Computed values

HSE06 hybrid DFT predicts that Mg2PN3 (space group Cmc21) (uniaxial [001] strain of +0.75%) has a unit-cell parameter a of 9.686 angstrom, a lattice parameter b of 5.628 angstrom, a unit cell dimension c of 4.728 angstrom, a density of 3.134 g/cm3, a nearest-neighbor distance averaged over all atoms of 1.774 angstrom and a distance from magnesium to the closest atom in its first coordination shell of 2.068 angstrom. As measured, Mg2PN3 (Cmc21) has a = 9.759, b = 5.635, c = 4.743 Å (diffraction, on the paper's own axes).
HSE06+D3 predicts that fcc Ar (space group Fm-3m) has a unit-cell parameter a of 5.619 angstrom, a density of 1.495 g/cm3 and a nearest-neighbor distance averaged over all atoms of 3.973 angstrom. In the lab, it shows a = 5.47 Å (fcc, higher-temperature entry of two) and a density of 1.77 g/cm³ (fcc).
r2SCAN meta-GGA predicts that InNiPtMg (space group F-43m) has a unit-cell parameter a of 6.301 angstrom, a density of 10.43 g/cm3, a nearest-neighbor distance averaged over all atoms of 2.729 angstrom, a distance from indium to the closest atom in its first coordination shell of 2.729 angstrom and a longest center-to-vertex distance in the In coordination polyhedron of 2.729 angstrom.
r2SCAN meta-GGA predicts that Nb6InSn (space group Pm-3) has a unit-cell parameter a of 5.305 angstrom, a density of 8.800 g/cm3 and a nearest-neighbor distance averaged over all atoms of 2.712 angstrom.
r2SCAN meta-GGA predicts that SbGa2NAs2 (space group Imm2) has a unit-cell parameter a of 3.697 angstrom, a lattice parameter b of 4.118 angstrom, a unit cell dimension c of 16.41 angstrom, a density of 5.651 g/cm3 and a nearest-neighbor distance averaged over all atoms of 2.284 angstrom.
r2SCAN meta-GGA predicts that VZr5C6 (space group C2/m) (biaxial ε∥ = -1.5%, (001) plane) has a unit-cell parameter a of 5.583 angstrom, a lattice parameter b of 9.672 angstrom, a unit cell dimension c of 5.698 angstrom, a density of 6.615 g/cm3, a nearest-neighbor distance averaged over all atoms of 2.252 angstrom and a distance from zirconium to the closest atom in its first coordination shell of 2.293 angstrom.
r2SCAN meta-GGA predicts that Hg6Mg2S5Se3 (space group P3m1) (biaxial ε∥ = +1.2%, (11-20) plane) has a unit-cell parameter a of 4.249 angstrom, a unit cell dimension c of 27.77 angstrom, a density of 6.390 g/cm3, a nearest-neighbor distance averaged over all atoms of 2.558 angstrom, a distance from selenium to the closest atom in its first coordination shell of 2.569 angstrom and a longest center-to-vertex distance in the Se coordination polyhedron of 2.687 angstrom.
HSE06+D3 gives C2F6Zn (space group P21/c) (at 2 GPa) a unit-cell parameter a of 4.626 angstrom, a lattice parameter b of 6.889 angstrom, a unit cell dimension c of 8.391 angstrom, a density of 3.097 g/cm3, a nearest-neighbor distance averaged over all atoms of 1.429 angstrom and an average distance from the F site to its first coordination shell of 1.362 angstrom.